{"formula": "Rb2PdH6", "sg": "Fm-3m", "case": "+1% biaxial strain in the (001) plane, other dimensions held", "xc": "LDA+SOC", "calculated energy band gap [eV]": 3.17}
{"formula": "BaSr2ZnTe4", "sg": "P2/m", "xc": "optB88-vdW", "calculated energy band gap [eV]": 0.37}
{"formula": "BiFS", "sg": "P4/nmm", "xc": "MS-B86bl", "calculated energy band gap [eV]": 1.85}
{"formula": "AuBiCa", "sg": "P63/mmc", "case": "8 GPa", "xc": "LDA", "calculated energy band gap [eV]": 0.00}
{"formula": "C8H2F4S4", "sg": "C2/m", "case": "4.5 GPa", "xc": "HSE06+D3", "calculated energy band gap [eV]": 2.73}
{"formula": "Ru3V5", "sg": "P4/mmm", "case": "+2.25% biaxial strain parallel to (001), zero out-of-plane strain", "xc": "rev-vdW-DF2", "calculated energy band gap [eV]": 0.00}
{"formula": "calcium thioaluminate", "sg": "I422", "case": "+1.6% [100] uniaxial strain", "xc": "GW (G0W0@r²SCAN)", "calculated energy band gap [eV]": 5.48, "observed": "unstrained CaAl2S4 (Fddd): band gap = 4.63 eV (single crystal, 300 K, optical energy gap)"}
{"formula": "Ag5Cu3", "sg": "P2/m", "case": "under biaxial strain of -0.8% in the (001) plane", "xc": "HISS", "calculated energy band gap [eV]": 0.00}